Calculated properties

Calculations on tin(II) selenide (space group Pm-3m, cubic) (lattice fixed to that of SnTe) with HSE12 yield a calculated band gap of 0.00 eV. Experimentally, unstrained SnSe (orthorhombic GeS type, Pnma) has a band gap of 0.9 eV. Calculations on ordered Cd0.6Zn0.4Te0.8Se0.2 (space group Cm, monoclinic) (at a pressure of 3 GPa) with vdW-DF yield a calculated band gap of 0.96 eV.